{"formula": "AlInLa2", "sg": "P4/mmm, no. 123", "xc": "hybrid DFT (HSE06)", "remark": "without LO-TO splitting", "ω_max(Γ) [cm^-1]": 195}
{"formula": "Zn2Cd3Se2Te3", "sg": "R3m, no. 160", "case": "(0001) biaxial strain, ε_∥ = +1.5%, ε_⊥ = 0", "xc": "PET-OMat-S (machine-learned potential)", "remark": "without LO-TO splitting", "ω_max(Γ) [cm^-1]": 199}
{"formula": "Si3C2", "sg": "Cm, no. 8", "case": "(001) biaxial strain, ε_∥ = +1.6%, ε_⊥ = 0", "xc": "DFT (PBEsol)", "remark": "without LO-TO splitting", "ω_max(Γ) [cm^-1]": 942}
{"formula": "Al4SbN3", "sg": "P21", "xc": "PET-OMAD-S+D3(BJ) (machine-learned potential)", "remark": "without LO-TO splitting", "ω_max(Γ) [cm^-1]": 917}
{"formula": "Zr2N2Se", "sg": "P6_3/mmc, no. 194", "xc": "hybrid DFT (HSE06)", "remark": "without LO-TO splitting", "ω_max(Γ) [cm^-1]": 667}
{"formula": "Sn3Pb2Si3", "sg": "P3m1", "case": "-0.5% biaxial strain in the (10-10) plane", "xc": "DFT (r2SCAN)", "remark": "without LO-TO splitting", "ω_max(Γ) [cm^-1]": 332}
{"formula": "rock-salt GaTe", "lab value": "GaTe (monoclinic layered, C2/m): highest zone-centre phonon 283 cm⁻¹ (single crystal, 300 K, micro-Raman)", "xc": "optB88-vdW", "remark": "without LO-TO splitting", "ω_max(Γ) [cm^-1]": 72}
{"formula": "YCu4Ag", "sg": "F-43m", "xc": "GAM", "remark": "without LO-TO splitting", "ω_max(Γ) [cm^-1]": 267}